[r2SCAN+rVV10] CaSr2O3 (space group P-3m1, No. 164): magnetic moment = 0.00 μB per atom
[r2SCAN] Au2Ni9O13 (space group P2/m, No. 10) (remark: the magnetic order is undecided): magnetic moment = 0.02 μB per atom
[r2SCAN] Ga2ZnCu3Si5AsP12 (space group I-4, No. 82), neutral copper vacancy, Cu-rich: formation energy = 1.66 eV
[r2SCAN+rVV10] ordered CdTe0.75Se0.25 (space group P-43m, No. 215): shear modulus = 14 GPa, Young's modulus = 37 GPa
[r2SCAN] Gd2ThSiO4N2 (space group Cmc21), (110) surface: ionization energy = 3.60 eV
[r2SCAN] Ca8In2O11 (space group P-1): shear modulus = 70 GPa, Young's modulus = 174 GPa
[r2SCAN+rVV10] K8Mg7InOF23 (space group P4mm): magnetic moment = 0.00 μB per atom
[r2SCAN] KAg3Ru2S6O24 (space group P-1, No. 2), (-111)-oriented surface (remark: perhaps lowered by a distortion): surface energy = 0.26 J/m²
[a hybrid's calculation of manganese's light (HSE06 ΔSCF on r2SCAN+U's structure, scaled to measurement)] ordered Mg0.75Zn0.25O (space group P6_3/mmc, No. 194): energy of Mn²⁺'s emission = 1.65 eV
[r2SCAN+rVV10] VSbO5 (space group P21/c): volume = 10.8 Å³ per atom
[r2SCAN] Co3SbTe2 (space group Cmcm, No. 63), (021)-oriented surface: work function = 4.74 eV
[r2SCAN] chalcopyrite GaCuSe2 (space group I-42d, No. 122): binding energy of a hydrogen-like donor = 7.5 meV, orbital radius of a hydrogen-like donor = 80.7 Å, static permittivity that screens a point charge = 12.0
[r2SCAN] AgTeO3 (space group R-3): density = 7.37 g/cm³, energy above competing phases = 125 meV/atom, cohesive energy = 3.41 eV/atom
[PBE0] OsC3O3ClF (space group P3_1, No. 144): magnetic moment = 0.00 μB per atom
[r2SCAN] Mg6TaSb2N9 (space group C2/m): shear modulus = 137 GPa, Young's modulus = 326 GPa
[vdW-DF-cx] CdHAsTeO6 (space group P2_1, No. 4): magnetic moment = 0.00 μB per atom
[HSE06] SiSe (space group Cmcm, No. 63): calculated least direct gap = 0.60 eV, calculated band gap with spin-orbit coupling = 0.51 eV
[r2SCAN] Zr4InC3 (space group P63/mmc): mean surface energy of the equilibrium shape = 1.94 J/m², share of the equilibrium shape on its main form of face = 37 %, flatness of the equilibrium shape = 1.01, elongation of the equilibrium shape = 1, sphericity of the equilibrium shape = 0.90, formation energy of a 5 nm particle = -0.683 eV per atom
[r2SCAN] In2Zr6Mg2Na2N3 (space group P-3m1, No. 164): density = 5.09 g/cm³, energy above competing phases = 46 meV/atom, cohesive energy = 4.82 eV/atom, states at Fermi level = 0.38 per eV per atom
[PBEsol] KGeTe2 (space group P-42_1c, No. 114): formation energy = -0.43 eV per atom
[r2SCAN+rVV10] AlZn2SbTe2 (space group Cc, No. 9), (101)-oriented surface: surface energy = 0.55 J/m²
[r2SCAN] In2Ta3C2 (space group P-3m1, No. 164): shear modulus = 98 GPa, Young's modulus = 247 GPa
[r2SCAN] V2CuO6 (space group P-1, No. 2), (100)-oriented surface: surface energy = 0.34 J/m²
[r2SCAN+rVV10] Ta3Pd6Hg2 (space group Pmmn): magnetic moment = 0.00 μB per atom
[r2SCAN] Sc2Pt2SnSb (space group P-4m2), (112) surface: work function = 4.05 eV
[r2SCAN] Al4ScBe4Gd3O16 (space group Pm, No. 6): bulk modulus = 188 GPa
[r2SCAN] ordered W0.5Mo0.5C (space group P-6m2, No. 187): density = 12.15 g/cm³, energy above competing phases = 2 meV/atom, cohesive energy = 7.37 eV/atom, states at Fermi level = 0.17 per eV per atom
[HSEsol] ZnSrO2 (space group Pnma, No. 62): calculated least direct gap = 3.92 eV, calculated band gap with spin-orbit coupling = 3.91 eV, density = 5.76 g/cm³, energy above competing phases = -10 meV/atom; vs expt.: ZnSrO2 (Pnma): band gap 3.95 eV (nanostructure, optical absorption edge)
[r2SCAN] Ta4Hf2LuN8 (space group Cmcm, No. 63): bulk modulus = 278 GPa
[r2SCANh] AcBi12Sc11O36 (space group P1): formation energy = -2.53 eV per atom
[rev-vdW-DF2] TlO4N (space group Aem2, No. 39): volume = 14.5 Å³ per atom
[r2SCAN+U+rVV10] MnC2H3PO6·2H2O (space group P2_1/c, No. 14): formation energy = -1.33 eV per atom